Mg7Sn in I4/mmm, (100) surface, 4.5 Å film by BEEF-vdW => E_vac − E_F 3.88 eV
Bi2Se2Te, S at the Se position (3-fold site) in a sheet, S doping level: 25% by DFT-LDA (remark: doubtful) => E_vac − E_CBM 4.67 eV
rocksalt InAs, Sn at the In position, 1/16 substitution by r2SCAN meta-GGA => average DOS within approximately ±0.4 eV of the Fermi level 0.527 states/eV per atom
monoclinic InAsS2Se2 in C2, #5 by r2SCAN meta-GGA => volume 28.2 Å3/atom
tetragonal Cd4FeOSe4 in I-4, #82 by DFT (PBEsol) => volume 23.9 Å3/atom
Ga2Te5 in I4/m, Au substituting for Te (4-fold site), 1 in 20 by r2SCAN meta-GGA => theoretical maximum bandgap in the neighbourhood of the Fermi energy 0.692 eV, theoretical E_gap (HOMO-LUMO) 0.000 eV; vs experiment: Ga2Te5 (I4/m): smallest direct gap = 1.36 eV (film, optical absorption corrected for scattering)
YSc2Zn in P4/mmm, neutral Zn vacancy, 32-atom cell, from the pure elements by DFT-LDA (remark: doubtful: it includes the strain energy of another functional's geometry) => formation energy 1.81 eV
monoclinic Ca3Mg7Ag4 in C2/m, #12, neutral vacant Ca site (14-fold site), supercell size: 42 atoms by DFT (PBEsol) => average DOS within approximately ±0.4 eV of the Fermi level 0.525 states/eV per atom